VHfN2 (P4/mmm)
functional: SevenNet-l3i5 (machine-learned potential)
remark: without LO-TO splitting
maximum zone-center phonon frequency (no LO-TO splitting): 406 1/cm

rhombohedral KNbO3 (R3m)
functional: HSE06@PBE
calculated smallest valence-to-conduction band gap at the same k-point: 5.179 eV

CsCNS (Pnma), +1% biaxial (001) strain at constant perpendicular cell length
functional: DFT-PBEsol
avg. NN distance rNN: 1.788 Å
minimum first-shell coordination distance d_min of Cs: 3.137 Å
longest Cs–X distance (X = first-shell neighbor): 3.378 Å

ordered HfGe0.5Si0.5S (P-4m2)
functional: DFT-PBEsol
mean atomic volume: 16.5 A^3/atom

copper gallium sulfide (P3m1), -1% isotropic strain within the (0001) plane
functional: DFT-PBEsol
density of states N(E) averaged over approximately EF ± 0.2 eV: 0.110 states/eV per atom
E(ε) − E(0): 1.871 meV atom⁻¹
half-trace of the in-plane stress tensor (compression negative): -1.558 GPa

MgZnBi4O12 (Pm), +1.6% biaxial strain in the (001) plane, other dimensions held
functional: HSE03
calculated smallest valence-to-conduction band gap at the same k-point: 0.743 eV

ZrSiO4 (P-6m2), on the lattice of GeSiO4
functional: DFT-r2SCAN
hole conductivity effective mass (directional harmonic mean): 1.900 m0

CdSnO2 (P4mm), pressure: 3 GPa
functional: PBE+D3(BJ)
mean atomic volume: 15.7 A^3/atom

NaGe3P3 (Pmc21)
functional: DFT (LDA)
mean atomic volume: 21.4 A^3/atom
experiment: volume 22.51 Å³/atom (93 K, diffraction)

Al3CuNiCo (Cmcm), pressure: 9 GPa
functional: EAM (force field)
mean atomic volume: 12.4 A^3/atom

ordered ScTa0.5Nb0.5O4 (P2), under +2.25% shear between [010] and [100]
functional: DFT-PBE
remark: doubtful
hole conductivity effective mass (directional harmonic mean): 2.778 m0

AlYN2 (I41/amd)
functional: HSE06@PBE
calculated smallest valence-to-conduction band gap at the same k-point: 2.302 eV

AlSc2N3 (Immm), fixed Sc2GaN3 cell
functional: RPBE
average electron effective mass: 0.35 m0

Ga2Ru2Th (I4/mmm)
functional: AM05
formation energy: -0.47 eV per atom

ordered Ge1.5Si1.5N4 (P-6), -0.8% isotropic strain within the (0001) plane
functional: DFT-PBEsol
E(ε) − E(0): 2.224 meV atom⁻¹
half-trace of the in-plane stress tensor (compression negative): -3.762 GPa

bismuth antimonate (Cmmm), [001] axis strained uniaxially by +2.4%
functional: DFT-PBE
calculated band gap Eg: 0.66 eV

Ni2PtVSi4 (Pm)
functional: DFT (LDA)
magnetic moment per atom: 0.00 μB per atom

GaLiAu (F-43m), fixed AuZnGa cell
functional: DFT (LDA)
bulk modulus B: 72 GPa

In6Te7 (P21/m)
functional: PBEsol0
remark: doubtful: the step to a band edge, which was taken from another method's bands, may not hold here
calculated smallest valence-to-conduction band gap at the same k-point: 0.870 eV

InGaAl2O6 (Cm)
functional: revPBE
hole conductivity effective mass (directional harmonic mean): 3.583 m0

GaNO4 (I-4), on the lattice of AlNO4
functional: DFT-PBEsol
avg. NN distance rNN: 1.459 Å
⟨d⟩ from the Ga site to its 4 NNs: 1.868 Å

1T-PtSSe, +1.6% isotropic strain within the (0001) plane
functional: PBE+D3(BJ)
remark: doubtful
density of states N(E) averaged over approximately EF ± 0.2 eV: 0.156 states/eV per atom

c-boron nitride
functional: DFT-PBEsol
lattice constant a: 3.608 Å
density: 3.510 g cm⁻³
avg. NN distance rNN: 1.562 Å
experiment: a = 3.615 Å (zincblende, 298 K), density 3480 kg/m³, or 3.48 g/cm³ (cubic (β))

NaRb5Se3 (P-62m)
functional: r2SCAN+D3(BJ)
remark: doubtful
hole conductivity effective mass (directional harmonic mean): 0.926 m0

MgZn6O7 (C2/m), -1.2% uniaxial strain along [010]
functional: DFT-PBEsol
remark: doubtful
hole conductivity effective mass (directional harmonic mean): 0.865 m0

dibarium nitride (R-3m)
functional: rSCAN
density of states N(E) averaged over approximately EF ± 0.2 eV: 0.550 states/eV per atom
avg. Fermi velocity vF: 3.009 10⁵ m/s

Pt4GeSi3 (Pmn21)
functional: SevenNet-l3i5 (machine-learned potential)
minimum optical phonon frequency ω_min at the Γ point (imaginary modes negative): -40.15 1/cm

SnRuSr2O6 (Fm-3m)
functional: DFT-PBE
density of states N(E) averaged over approximately EF ± 0.2 eV: 0.438 states/eV per atom
spin polarization near the Fermi level: -92.67 %
largest on-site spin moment: 1.394 Bohr magnetons

KSnAs (P63/mmc)
functional: DFT-PBEsol
density: 3.938 g cm⁻³
avg. NN distance rNN: 3.070 Å
lattice constant a: 4.759 Å
unit cell dimension c: 10.01 Å
⟨d⟩ from the Sn site to its 3 NNs: 2.748 Å

TiSSe, nanosheet
functional: DFT-PBEsol
density of states N(E) averaged over approximately EF ± 0.2 eV: 0.269 states/eV per atom

anatase (titanium dioxide), -3% isotropic strain within the (110) plane
functional: GFN1-xTB (tight binding)
remark: doubtful
average electron effective mass: 1.00 m0
experiment: unstrained TiO2 (anatase, I41/amd): electron mass 1 m_e (smallest effective mass, slightly oxygen-deficient)

periclase (magnesium oxide), +2.4% biaxial (001) strain at constant perpendicular cell length
functional: GW (G₀W₀@PBEsol)
calculated band gap Eg: 6.35 eV
experiment: unstrained MgO (rock salt, Fm-3m): band gap 7.7 eV